1. Sr2CP2ClBr (space group Cm): r²SCAN cell volume per atom 28 Å^3/atom
2. Ru3Zr2Hf (space group P4/mmm, tetragonal): MS1 cell volume per atom 17 Å^3/atom
3. BaAl2ZrO6 (space group P-3m1): r²SCAN cell volume per atom 13 Å^3/atom
4. Hg2SiGeSe2 (space group Pc): PBEsol cell volume per atom 23 Å^3/atom
5. Cs2CaCd2Se4 (space group C2/m), -1% biaxial strain in the (010) plane: r²SCAN cell volume per atom 32 Å^3/atom
6. Al2S3 (space group R-3): LDA cell volume per atom 17 Å^3/atom
7. Al2BaO4 (space group Ama2, orthorhombic): MACE-MPA-0 (machine-learned potential) cell volume per atom 15 Å^3/atom [experiment: Al2BaO4 (P6322): volume 14.82 Å³/atom (diffraction)]
8. AgRbSb2S4 (space group C2, monoclinic): r2SCANh+SOC cell volume per atom 31 Å^3/atom
9. AuNa2KO2 (space group Pnnm, orthorhombic): N12 cell volume per atom 18 Å^3/atom [experiment: volume 18.71 Å³/atom (diffraction)]
10. AuPtIrHf (space group Pmmm, orthorhombic): PET-OMat-S (machine-learned potential) cell volume per atom 17 Å^3/atom
11. ordered Ta0.5Nb0.5OBr2I (space group Cm, monoclinic), uniaxially strained by -0.8% along [001]: SevenNet-0+D3(BJ) (machine-learned potential) cell volume per atom 27 Å^3/atom
12. SiSe2 (space group I-42d, tetragonal): PBEsol cell volume per atom 25 Å^3/atom [experiment: SiSe2 (Ibam): volume 28.28 Å³/atom (diffraction)]
13. ordered Ba0.5Sr0.5Ge2P2 (space group P2/m, monoclinic): r2SCAN+rVV10 cell volume per atom 23 Å^3/atom
14. SnZnAu2SeTe3 (space group Cm, monoclinic): PET-OMAD-S (machine-learned potential) cell volume per atom 30 Å^3/atom
15. HfTiC (space group Pmn21): PBEsol cell volume per atom 14 Å^3/atom
16. CuBa2O2F2 (space group I4/mmm, tetragonal): optB86b-vdW+U cell volume per atom 16 Å^3/atom
17. ordered Mg0.25Cd0.75Se0.25Te0.75 (space group R3m, rhombohedral): HSE06 cell volume per atom 33 Å^3/atom
18. Au2MgBa (space group R-3m, rhombohedral): LDA cell volume per atom 25 Å^3/atom
19. FePdNi (space group I4mm): r²SCAN cell volume per atom 13 Å^3/atom
20. ordered CdS0.25Se0.25Te0.5 (space group R3m, rhombohedral), -0.5% (0001) biaxial strain: PBEsol cell volume per atom 30 Å^3/atom
21. KRbTe (space group P4/nmm, tetragonal): HSE06 cell volume per atom 45 Å^3/atom
22. Al2GaN3 (space group Cmc21, orthorhombic): LDA cell volume per atom 11 Å^3/atom
23. AlInCuZr (space group Pmmm, orthorhombic): PBEsol cell volume per atom 17 Å^3/atom
24. ordered InAl0.5Ga0.5Se3 (space group P1, triclinic), P = 4 GPa: PET-OMAD-S+D3(BJ) (machine-learned potential) cell volume per atom 23 Å^3/atom
25. Zn2MgSeTe2 (space group P3m1, trigonal): PBEsol+U cell volume per atom 27 Å^3/atom
26. TlRb2I3 (space group Immm, orthorhombic): HISS+SOC cell volume per atom 48 Å^3/atom
27. ZnRh2Ta (space group P4/mmm, tetragonal): PET-MAD-S 1.6 (machine-learned potential) cell volume per atom 15 Å^3/atom
28. Ag2CO3 (space group P21/m), +1.5% biaxial strain in the (010) plane: PBEsol cell volume per atom 13 Å^3/atom [experiment: unstrained Ag2CO3 (P21/m): volume 12.57 Å³/atom (diffraction)]
29. BaPb2S3 (space group P-3m1): PBEsol cell volume per atom 28 Å^3/atom
30. KLi2Sb (space group Pmmn): PBEsol+D3 cell volume per atom 26 Å^3/atom
31. ordered Ge0.5Si0.5O2 (space group Cmmm, orthorhombic), +0.8% (010) biaxial strain: PBEsol cell volume per atom 9 Å^3/atom
32. ScK2SbTe3S (space group Pm, monoclinic), uniaxially strained by +1.2% along [001]: MACE-MPA-0 (machine-learned potential) cell volume per atom 33 Å^3/atom